{"compound": "NbO4Y", "space_group": "Cmmm", "system": "pressure: 2.5 GPa", "method": "DFT (PBE)", "average volume per atom [Å³/atom]": 13.3, "observed": "NbO4Y (C2/c) at ambient pressure: volume 12.22 Å³/atom (diffraction)"}
{"compound": "VWSe4", "space_group": "P-6m2", "system": "on the lattice of TaWSe4", "method": "PBE+D3(BJ)", "DOS within ~0.2 eV of EF [states/eV per atom]": 0.215, "spin polarisation of the electronic states near the Fermi level [%]": -42.05, "highest spin moment of any atom [Bohr magnetons]": 0.871}
{"compound": "PbSrTiZrO6", "space_group": "F-43m", "method": "DFT (PBE)", "remark": "doubtful", "me* [mₑ]": 0.65}
{"compound": "Al2PAs", "space_group": "Pm", "method": "GFN1-xTB (tight binding)", "lowest q = 0 optical phonon frequency ν_opt (minus sign if imaginary) [1/cm]": 51.77}
{"compound": "NiPd", "space_group": "R-3m", "method": "PW91", "average volume per atom [Å³/atom]": 13.3}
{"compound": "ordered Ge0.5Si0.5O2", "space_group": "I-4", "method": "PW91", "average volume per atom [Å³/atom]": 15.9}
{"compound": "F4MnNa", "space_group": "P21/c", "system": "+1% (001) biaxial strain", "method": "PET-OMat-S (machine-learned potential)", "E_strain [meV atom⁻¹]": 0.634, "⟨σ∥⟩ (tension positive) [GPa]": 0.740}
{"compound": "ordered Hf0.4Zr0.6C", "space_group": "R-3m", "system": "under uniaxial strain of -1.5% in the [1-100] direction, other dimensions fixed", "method": "DFT (PBEsol)", "nearest-neighbor distance averaged over all atoms [Å]": 2.294, "shortest bond length from C to its first coordination sphere [Å]": 2.286, "largest C–ligand distance in the first coordination shell [Å]": 2.327}
{"compound": "O6PbSrZr2", "space_group": "I-42m", "method": "MACE-MPA-0 (machine-learned potential)", "remark": "without LO-TO splitting", "top zone-centre optical mode [1/cm]": 758}
{"compound": "MgScCH", "space_group": "P4/mmm", "method": "DFT (PBEsol)", "compression modulus [GPa]": 121}
{"compound": "Tl2PbSe3", "space_group": "C2/m", "method": "PET-OMAD-S (machine-learned potential)", "compression modulus [GPa]": 46}
{"compound": "Ga-I", "system": "uniaxial strain ∥ [010]: -1.6%", "method": "DFT (PBEsol)", "DOS within ~0.2 eV of EF [states/eV per atom]": 0.222, "E_strain [meV atom⁻¹]": 1.756, "uniaxial stress (tension positive) [GPa]": -1.673}
{"compound": "zinc blende CSi", "method": "PET-MAD-S 1.6 (machine-learned potential)", "average volume per atom [Å³/atom]": 10.3, "observed": "volume 10.35 Å³/atom (diffraction)"}
{"compound": "IrMn", "space_group": "P4/mmm", "system": "-1.2% biaxial strain in the (001) plane", "method": "DFT (PBEsol)", "average volume per atom [Å³/atom]": 12.5, "observed": "unstrained IrMn (P4/mmm): volume 13.53 Å³/atom (diffraction)"}
{"compound": "AsCu3SSe3", "space_group": "R3m", "method": "DFT (PBEsol)", "enthalpy of formation [eV/atom]": -0.02}
{"compound": "anti-Th3P4-type La4Sb3", "system": "uniaxial strain ∥ [111]: -1.6%", "method": "PW91", "DOS within ~0.4 eV of EF [states/eV per atom]": 0.886}
{"compound": "CaI3K", "space_group": "P4/mbm", "method": "DFT (PBE)", "average volume per atom [Å³/atom]": 44.5}
{"compound": "AgCu5Pt2", "space_group": "Cmmm", "system": "-1.5% (010) biaxial strain", "method": "DFT (PBEsol)", "E_strain [meV atom⁻¹]": 3.322, "⟨σ∥⟩ (tension positive) [GPa]": -2.529}
{"compound": "FNPbSr", "space_group": "R3m", "system": "at the lattice parameters of BaSrNF", "method": "DFT (PBEsol)", "hole effective mass mh* harmonically averaged over directions [mₑ]": 1.444}
{"compound": "TaNbAsP", "space_group": "Imm2", "system": "+3% uniaxial strain along [100]", "method": "DFT (PBEsol)", "average volume per atom [Å³/atom]": 16.5}
{"compound": "PbCdS2", "space_group": "P3m1", "system": "at 1 GPa", "method": "DFT (PBE)", "hole effective mass mh* harmonically averaged over directions [mₑ]": 0.773}
{"compound": "ordered SnS0.5Se0.25Te0.25", "space_group": "Pm", "method": "DFT-LDA", "average volume per atom [Å³/atom]": 26.1}
{"compound": "PtNiAl3", "space_group": "P3m1", "system": "at 8 GPa", "method": "DFT-LDA", "average volume per atom [Å³/atom]": 13.8}
{"compound": "CoFe7", "space_group": "Im-3m", "system": "-1.2% (001) biaxial strain", "method": "DFT (PBEsol)", "magnetization M [μB per atom]": 2.21}
{"compound": "beta-Mg3As2", "space_group": "P-3m1", "method": "r2SCAN meta-GGA", "enthalpy of formation [eV/atom]": -0.77, "observed": "Mg3As2 (phase not stated): formation enthalpy -371.5 kJ/mol (298 K)"}
{"compound": "In4GaAlP6", "space_group": "P3m1", "method": "PET-OMAD-S (machine-learned potential)", "polycrystalline shear modulus in the Voigt-Reuss-Hill approximation [GPa]": 33.27, "isotropic Young's modulus in the Voigt–Reuss–Hill (VRH) scheme [GPa]": 86.09, "elastic stiffness constant C11 [GPa]": 115.6, "elastic stiffness constant C12 [GPa]": 51.89, "elastic stiffness constant C13 [GPa]": 37.74, "elastic stiffness constant C33 [GPa]": 140.9}
{"compound": "InP", "method": "PBEsol+D3(BJ)", "theoretical Eg [eV]": 0.75, "observed": "band gap 1.34 eV (zincblende, 300 K, direct)"}
{"compound": "Zn4SSe2Te", "space_group": "P3m1", "method": "DFT-LDA", "average volume per atom [Å³/atom]": 22.7}
{"compound": "O3ScY", "space_group": "I4/mcm", "method": "r2SCAN meta-GGA", "average volume per atom [Å³/atom]": 12.3}
{"compound": "LiGaO2", "space_group": "Pna21", "method": "SevenNet-0+D3(BJ) (machine-learned potential)", "average volume per atom [Å³/atom]": 10.9, "observed": "volume 10.75 Å³/atom (diffraction)"}
{"compound": "CaO6SnSrTi", "space_group": "I-4", "method": "DFT (PBE)", "remark": "doubtful", "hole effective mass mh* harmonically averaged over directions [mₑ]": 2.191}
{"compound": "S4SnZr", "space_group": "Cmmm", "method": "DFT (PBE)", "DOS within ~0.2 eV of EF [states/eV per atom]": 0.076}